r²SCAN run on InGaO3, (100) film, about 13 Å thick (on the ordered crystal's own axes), with Gd for the outermost In finished: calculated band gap = 2.35 eV
PBE+D3(BJ) run on MgZnO2 (Pmmn) finished: calculated band gap = 2.45 eV; vs measured: Mg0.5Zn0.5O (alloy): band gap = 4.5 eV (film)
r²SCAN run on Ru2NiSi6 (Immm) finished: calculated band gap = 0.00 eV
LAK run on C (Fmmm), atomically thin sheet, 3 monolayers finished: calculated band gap = 0.00 eV; vs measured: C (graphene, P6/mmm): band gap = 0.0 eV (monolayer)
PBE0@PBE run on CaBaHfZrO6 (Pm) finished: calculated band gap = 6.09 eV
PBEsol+D3(BJ) run on GaAl4P5(100) (I-4), 4.4 Å thick film finished: calculated band gap = 0.73 eV
HSE run on WSiGe (P3212), (0001) surface, 8.9 Å film finished: calculated band gap = 0.00 eV
HSE run on MgZnPI (P3m1) finished: calculated band gap = 1.73 eV
PBE+D3(BJ) run on PbSn3O8(010) (Cmmm), 6.9 Å thick film finished: calculated band gap = 0.56 eV
PBE+D3(BJ) run on BiSbTe3 (P2/m), atomically thin sheet, 1-layer-thick film finished: calculated band gap = 0.86 eV
PBE+D3(BJ) run on InGaSeTe (P3m1), atomically thin sheet, 1-layer-thick film finished: calculated band gap = 1.75 eV
PBE0@PBE run on MgZn3O4 (Pm-3m) finished: calculated band gap = 3.48 eV; vs measured: MgZn3O4 (alloy, P63mc): band gap = 3.83 eV (film, optical absorption)
LDA run on Ga3In2Sb5(11-20) (R3m), 4.4 Å thick film finished: calculated band gap = 1.06 eV; vs measured: bulk Ga0.6In0.4Sb (alloy, F-43m): band gap = 0.4 eV (polycrystal, 300 K, electrical and optical)
HSE06@PBE run on In2Ga3As5 (C2) finished: calculated band gap = 0.78 eV; vs measured: Ga0.6In0.4As (alloy, F-43m): band gap = 0.9 eV (polycrystal, direct, n-type, extrapolated to 0 K, optical absorption)
GGA-PBE run on Cs2AgF4 (I4/mmm), (001) surface, 22.2 Å film finished: calculated band gap = 0.00 eV; vs measured: bulk Cs2AgF4 (phase not stated): optical gap = 2.2 eV (charge-transfer absorption, optical absorption)
HSE06@PBE run on BiSb3Se3Te3 (Cm), sheet, 2 layers finished: calculated band gap = 0.56 eV